Computed values

| compound | space group | functional | result | experiment |
|---|---|---|---|---|
| CaLuZn | I4mm | rMS-RPBEl | mean atomic volume 28 A^3/atom | - |
| trigonal Al₅GaAs₆ | P3m1 | PET-OMat-S+D3(BJ) (machine-learned potential) | directionally averaged lattice thermal conductivity κL at 300 K 41.17 W m-1 K-1; 300 K lattice thermal conductivity (LTC) transverse to the c axis 44.71 W m-1 K-1; κph ∥ c at 300 K 34.10 W m-1 K-1; isotropic average of the lattice thermal conductivity tensor at 300 K in the absence of isotopic disorder 41.40 W m-1 K-1 | - |
| tetragonal ordered Ba₀.₅Sr₀.₂₅Ca₀.₂₅Te | I4/mmm | GGA-PBEsol | mean atomic volume 38 A^3/atom | - |
| tetragonal BaLiSb | P4/nmm | r²SCAN | mean atomic volume 31 A^3/atom | BaLiSb (P63/mmc): volume = 31.22 Å³/atom (293 K, diffraction) |